First-principles data

- Pd2AgZn6 [P-62m], (10-10) surface, 6.4 Å film: HSE06 (remark: doubtful: it includes the strain energy of another functional's geometry) E_surf 1.16 J/m2
- Au₄Ag₄GaSn₁₅ [P1, No. 1]: PBEsol lattice constant a 9.125 angstrom, cell length b 9.357 angstrom, unit-cell edge length c 9.374 angstrom
- Ti₅RuAlC₃ [R3m, No. 160], silicon dopant on a carbon site (site 3 of 3), 1 in every 12 substituted: r2SCAN+rVV10 density of states within about 0.4 eV of the Fermi energy 0.453 states/eV per atom
- LiBa2CuP2 [P-6m2]: r2SCAN+D3(BJ) m_e* 0.51 mₑ
- CaLaSe2 [I41/amd], neutral La-on-Ca antisite, 32-atom cell: PBEsol density of states within about 0.4 eV of the Fermi energy 0.410 states/eV per atom
- (11-20)-oriented HgAsP surface [R3m, No. 160], 20.3 Å thick film: LDA (remark: doubtful: the cells may differ in a second way, such as a distortion that only some of them made, so their differences needn't come from the stated change) WF 5.12 eV
- B4P2AsSb [R3m], neutral P vacancy (site 2 of 2), 72-atom cell, from the pure elements: MACE-MPA-0 (machine-learned potential) defect formation energy 3.64 eV
- Yb2InGe2 [P4/mbm]: r²SCAN lattice constant a 7.261 angstrom, unit-cell edge length c 4.290 angstrom [measured: a = 7.199, c = 4.303 Å (120 K, diffraction)]